{"compound": "In2SbBi", "space_group": "P21/m", "method": "PBEsol", "N(E) within ~0.2 eV of E_F [states/eV per atom]": 0.274}
{"compound": "Ni2AgSn", "space_group": "F-43m", "method": "PBE", "density ρ [g/cm3]": 9.438, "avg. NN distance r_NN [Å]": 2.699, "length of lattice vector a [Å]": 6.232, "average of the 8 shortest interatomic distances from the Ni site [Å]": 2.699}
{"compound": "TaLi2PO6", "space_group": "#148", "method": "SevenNet-0 (machine-learned potential)", "VRH shear modulus G [GPa]": 114.0, "polycrystalline Young's modulus (Hill) [GPa]": 286.4, "c11 [GPa]": 334.1, "c12 [GPa]": 83.47, "c13 [GPa]": 150.8, "c33 [GPa]": 334.8}
{"compound": "Sn2GeC", "space_group": "#25", "method": "PBEsol", "ΔH_f [eV per atom]": 0.60}
{"compound": "CuAsBr4", "space_group": "#12", "method": "PBE+D3(BJ)", "mean atomic volume [A^3/atom]": 26.0}
{"compound": "Hf2ZrNiSi4", "space_group": "Pm", "method": "r2SCAN", "density ρ [g/cm3]": 7.900, "avg. NN distance r_NN [Å]": 2.475, "length of lattice vector a [Å]": 5.104, "b-axis length [Å]": 3.752, "lattice constant c [Å]": 6.901, "lattice angle β of the conventional cell [°]": 99.94}
{"compound": "CdCl2-type NiCl2", "system": "at 3 gigapascals", "method": "LDA+U", "net spin moment [μB per atom]": 0.67}
{"compound": "Ge7Si", "space_group": "#35", "system": "+2% (001) biaxial strain, out-of-plane dimension fixed", "method": "Tersoff (force field)", "E_strain [meV atom⁻¹]": 10.57, "average in-plane normal stress (+ tensile, − compressive) [GPa]": 3.609}
{"compound": "VSe2", "system": "free-standing 2D crystal, uniaxially strained by -0.5% along a shortest lattice vector", "method": "PBEsol", "remark": "not the ground state; doubtful", "net spin moment [μB per atom]": 0.08}
{"compound": "MgSn5O6", "space_group": "#99", "system": "+2.25% (001) biaxial strain, out-of-plane dimension fixed", "method": "rev-vdW-DF2", "directionally averaged hole effective mass (harmonic mean) [m_e]": 1.511, "E_strain [meV atom⁻¹]": 8.926, "average in-plane normal stress (+ tensile, − compressive) [GPa]": 3.519}
{"compound": "ZnLiPS4", "space_group": "#82", "system": "at 1 gigapascals", "method": "PBE", "minimum optical phonon frequency ω_min at the Γ point (imaginary modes negative) [1/cm]": 82.43, "⟨ε_∞⟩": 4.900, "mean long-wavelength refractive index": 2.213, "birefringence n_∥ − n_⊥ relative to the optic axis": 0.027}
{"compound": "MoNiSr2O6", "space_group": "#87", "system": "uniaxially strained by +3% along [100]", "method": "r2SCAN", "remark": "doubtful", "directionally averaged hole effective mass (harmonic mean) [m_e]": 0.681}
{"compound": "fluorite-type CoSi2", "system": "under biaxial strain of -2% in the (001) plane", "method": "r2SCAN", "mean atomic volume [A^3/atom]": 12.3, "lab value": "unstrained CoSi2 (Fm-3m): volume 12.87 Å³/atom (diffraction)"}
{"compound": "NiNb", "space_group": "#187", "method": "PBE", "N(E) within ~0.2 eV of E_F [states/eV per atom]": 0.835, "Fermi-surface average of v_F [10⁵ m/s]": 4.029}
{"compound": "Ge3SiO8", "space_group": "C2/m", "system": "-0.8% uniaxial strain along [100]", "method": "PET-OMAD-S (machine-learned potential)", "E_strain [meV atom⁻¹]": 0.373, "stress along the uniaxial loading direction (positive for tension) [GPa]": -1.690}
{"compound": "Mn4ZnNiO8", "space_group": "#12", "method": "PBE+U", "length of lattice vector a [Å]": 20.11, "b-axis length [Å]": 6.290, "lattice constant c [Å]": 5.146, "lattice angle β of the conventional cell [°]": 100.5}